Simulation summary

1T-NiTe2 (space group P-3m1) | PBEsol | N(E) within ~0.2 eV of EF: 0.562 states/eV per atom | avg. Fermi velocity vF: 5.621 10⁵ m/s
zinc-blende CTi(110) surface (space group F-43m, No. 216), slab thickness = 11.7 Å | PBEsol | electron affinity χ: 3.44 eV
Bi3Ca8O2Sb (space group Amm2, No. 38) | SevenNet-0 (machine-learned potential) | bulk modulus: 42 GPa
cubic CrN | PBEsol (remark: not the ground state) | calculated bandgap: 0.00 eV
Cd3HgSeTe3 (space group Cm) | r2SCAN | harmonic mean of the directional hole effective masses: 0.174 m_0 | mixing enthalpy with respect to Cm Cd4SeTe3 and Cm Hg4SeTe3: 2.720 meV atom⁻¹
ordered H2Cd0.5Zn0.5O2 (space group P2/m, No. 10), two-dimensional crystal, layer count 2 | r2SCAN+D3(BJ) | calculated bandgap: 2.74 eV
C15b Cu4MgSn, Ga_{Mg} defect, substitution level 1/4 | MACE-MPA-0 (machine-learned potential) | substitution energy E_sub: 0.79 eV
intermetallic CoAl6(100) surface (space group C2/m, No. 12), slab thickness = 12.9 Å | MACE-MPA-0 (machine-learned potential) | E_surf: 0.82 J/m2
Fe3GeHfMn3Si5 (space group P1, No. 1) | PBEsol (remark: not the ground state) | N(E) within ~0.4 eV of EF: 0.694 states/eV per atom | degree of spin polarisation around EF: -18.81 % | maximum local spin moment: 1.517 Bohr magnetons | mixing enthalpy with respect to P2 HfMn3Fe3Ge6 and P2 HfMn3Fe3Si6: 5.811 meV atom⁻¹
ordered Hf0.125Zr0.875N (space group C2/m, No. 12), neutral H_{i} defect, periodic cell with 32 atoms | r2SCAN | largest displacement magnitude among host-lattice atoms: 0.130 angstrom
yttrium tantalum oxide YTaO4 (space group I-4m2, No. 119) | PBE | atomic volume: 15.0 A^3/atom [experimental value: YTaO4 (P2/c): volume = 12.21 Å³/atom (diffraction)]
ordered GaTe0.5Se0.5 (space group R3m, No. 160), two-dimensional crystal, layer count 2 | revPBE+D3(BJ) (remark: doubtful) | electron affinity χ: 3.72 eV
body-centered cubic Sr(001) surface, slab thickness = 21.0 Å | r2SCAN | average nearest-neighbor distance: 4.176 angstrom | extent of the slab's atomic coordinates along the surface normal: 19.49 angstrom | smallest interatomic separation: 4.152 angstrom
potassium iodide KI (space group Immm, No. 71), Te_{I} defect, biaxial ε∥ = -2.25% on (110), doping level 1/16 | r2SCAN0 | calculated widest gap in the density of states around EF: 2.870 eV | calculated E_LUMO − E_HOMO: 2.411 eV | total magnetization of the cell: 1 Bohr magnetons | maximum local spin moment: 0.482 Bohr magnetons [experimental value: undoped KI (Fm-3m): band gap = 6.3 eV (direct)]
ordered Sn0.25Ge0.25Si0.5O2 (space group Cmm2, No. 35), neutral Sn_{Si} defect (site 2 of 2), periodic cell with 24 atoms | HSE06@PBE | calculated widest gap in the density of states around EF: 4.217 eV | calculated E_LUMO − E_HOMO: 4.217 eV
tin lead selenide Sn3PbSe4, two-dimensional crystal | MACE-MPA-0 (machine-learned potential) | E_mix (reference: SnSe and PbSe sheets of the same type): -0.757 meV atom⁻¹
gallium germanide Ga3Ge2 (space group R-3m, No. 166), (10-11)-oriented surface, slab thickness = 10.5 Å | rev-vdW-DF2 | work function φ: 4.28 eV
nickel silicide Ni2Si (space group Pnma, No. 62) | PW91 | N(E) within ~0.4 eV of EF: 0.411 states/eV per atom
TaGe2 (space group P3212), neutral C interstitial, 27-atom cell | r2SCAN | N(E) within ~0.4 eV of EF: 0.292 states/eV per atom
IrPdGe (space group P4/nmm) | PBEsol | lowest zone-centre optic mode frequency (negative when imaginary): 35.70 cm⁻¹
B2 FeV(110) surface, slab thickness = 8.0 Å | PBEsol | average nearest-neighbor distance: 2.371 angstrom | extent of the slab's atomic coordinates along the surface normal: 6.126 angstrom | smallest interatomic separation: 2.278 angstrom
Ta2NbC3 (space group P-3m1), (10-10) surface, 5.4 Å film | MACE-MPA-0 (machine-learned potential) | E_surf: 3.01 J/m2
AlAsIn2P2(010) surface (space group Imm2, No. 44), slab thickness = 12.4 Å | HSE06 | VBM depth below vacuum: 5.61 eV
NiBr2 (space group R-3m), sheet, 3 layers | LDA | electron affinity χ: 5.67 eV
ordered Al0.5In0.5N (space group Pmc2_1, No. 26) | r2SCAN | atomic volume: 12.8 A^3/atom
ClLi4P(11-20) surface (space group R-3m, No. 166), slab thickness = 4.2 Å | PBE | VBM depth below vacuum: 3.84 eV
HfSSe (space group P3m1, No. 156), two-dimensional crystal, number of layers: 1 | LDA (remark: doubtful: it includes the strain energy of another functional's geometry) | E_f: -1.48 eV atom⁻¹
rock-salt LaSe (space group Fm-3m) | PBE | atomic volume: 28.5 A^3/atom [experimental value: volume = 27.65 Å³/atom (diffraction)]
ordered Hf0.5Zr0.5O2(010) surface (space group Pc, No. 7), slab thickness = 15.1 Å | PBEsol | electron affinity χ: 3.61 eV
ordered Sc0.5Al0.5N(110) surface (space group P4/mmm, No. 123), slab thickness = 6.5 Å | PBE | E_surf: 1.01 J/m2
ordered Hf0.75Zr0.25O2 (space group Pmm2, No. 25), Nb_{Hf} defect (site 2 of 2), substitution level 1/6 | LDA | calculated widest gap in the density of states around EF: 3.518 eV | calculated E_LUMO − E_HOMO: 0.000 eV
Hg4Se3Te3Zn2 (space group Pm, No. 6) | Stillinger-Weber (force field) | atomic volume: 28.9 A^3/atom